[SevenNet-0 (machine-learned potential)] 19H-SiC in P3m1, +0.5% biaxial strain in the (10-10) plane: volume = 10.6 Å³ per atom [expt.: unstrained SiC (P3m1): volume = 10.34 Å³/atom (diffraction)]
[r²SCAN] Cd₂Zn₂S₃Se in P3m1, under uniaxial strain of +1.2% in the [11̄00] direction: calculated band gap = 1.21 eV
[PBEsol] RbCuTiN₂ in P4̄m2: energy of formation = -0.64 eV per atom
[PBE+D2] AlB₃As₄ in Imm2 (remark: doubtful): density of states within about 0.2 eV of the Fermi level = 0.060 states/eV per atom
[PW91] rutile SnO2 in P42/mnm: calculated smallest direct gap = 0.729 eV [expt.: band gap = 3.6 eV (n-type)]
[PBEsol] AgHF₂ in R3̄m, at p = 4 GPa: static permittivity = 8.7
[SCAN] In2Ga2AlP5 in R3m: mean electron mass = 0.12 electron masses
[PBE+U] CaCoSi₂O₆ in C2/c, in the ferromagnetic phase: largest spin moment on one atom = 2.662 μB [expt.: CaCoSi2O6 (C2/c): ordered moment = 3.3 μB (for Co, neutron powder diffraction)]
[PBE+U] LaMnSbO₆ in P3̄1c: lattice constant a = 5.193 Å, lattice constant c = 10.48 Å
[WC] C15 CaRh₂, at p = 2.5 GPa: volume = 17.1 Å³ per atom
[PBEsol] CdZnSe₂ in R3m: volume = 25.2 Å³ per atom
[PBE] Mn₄Pt₃Si in C2: largest spin moment on one atom = 3.690 μB